First-principles data

With revPBE+D3(BJ), we obtain for Ge2SiC [P-4m2] (+2% biaxial strain in the (001) plane, other dimensions held) a density of states within about 0.2 eV of the Fermi level of 0.043 states/eV per atom, an energy relative to the unstrained cell of 9.396 meV/atom and a mean in-plane stress, positive in tension of 4.409 GPa.
Calculations on CoNiCu [I4mm] with DFT-PBEsol yield a density of states within about 0.2 eV of the Fermi level of 0.868 states/eV per atom, a mean Fermi velocity of 3.262 10⁵ m/s, a spin polarisation near the Fermi level of -63.49 % and a largest spin moment on one atom of 1.667 μB.
Calculations on ellisite (Tl3AsS3) [R3m] with DFT-r2SCAN yield a volume of 28 Å³ per atom. In the lab, it shows a volume of 26.41 Å³/atom (diffraction).
With PBE+D3(BJ), we obtain for TaIrS4 [Pmn21] (-0.8% biaxial strain in the (001) plane) a longest distance from S to its first shell of neighbours of 2.571 Å and a strain normal to the (001) plane of 0.588 %.
With DFT-PBEsol, we obtain for Li2BiNbS6 [R-3] a volume of 21 Å³ per atom.
Calculations on GeSi2O6 [C2] (+4.5% shear strain between [010] and [100]) with rigid-ion Morse (force field) yield an energy relative to the unstrained cell of 3.079 meV/atom and a shear stress of 1.595 GPa.
With DFT-r2SCAN, we obtain for RuCoNiGe6 [P3m1] (+3.6% shear strain between [1-100] and [0001]) a density of states within about 0.2 eV of the Fermi level of 0.405 states/eV per atom.
With DFT (LDA), we obtain for TeSe [P3221] (remark: without LO-TO splitting) a top optical phonon of 184 cm⁻¹.
Calculations on AgLiMnS2 [I-4m2] with DFT-PBEsol (remark: not the ground state) yield a density of 4.596 g/cm³, a mean distance to the nearest neighbour of 2.498 Å, a lattice constant a of 3.822 Å, a lattice constant c of 11.57 Å and a mean distance from the Mn site to its 8 nearest neighbours of 2.524 Å.
Calculations on Sn2SSe3 [P-3m1] (on the lattice of W2SSe3) with DFT (LDA) (remark: doubtful) yield a density of states within about 0.4 eV of the Fermi level of 0.616 states/eV per atom.
Calculations on ordered GaP0.25As0.75 [R3m] (-1.5% uniaxial strain along [0001]) with DFT-PBE yield a lattice constant a of 4.032 Å, a lattice constant c of 38.80 Å, a density of 4.875 g/cm³, a mean distance to the nearest neighbour of 2.437 Å, a shortest distance from As to its first shell of neighbours of 2.462 Å and a longest distance from As to its first shell of neighbours of 2.468 Å.
With DFT (LDA), we obtain for EuSrSe2 [P4/mmm] a density of states within about 0.2 eV of the Fermi level of 0.409 states/eV per atom, a mean Fermi velocity of 1.277 10⁵ m/s, a spin polarisation near the Fermi level of 82.74 % and a largest spin moment on one atom of 6.781 μB.